Q: What does PET-MAD-S 1.6 (machine-learned potential) give for Li4Rh4PbSi3 (I4mm, tetragonal) (remark: without LO-TO splitting)?
A: The highest optical phonon frequency at Γ is 435 cm-1.

Q: What does r²SCAN give for tin disulfide (SnS2) (Fd-3m, cubic) (applied [001]–[110] shear of +1.8%) (remark: without LO-TO splitting)?
A: The highest optical phonon frequency at Γ is 323 cm-1.
In experiments on unstrained SnS2 (P-3m1), the highest zone-centre phonon is 339 cm⁻¹ (single crystal, room-temperature far-infrared reflectivity).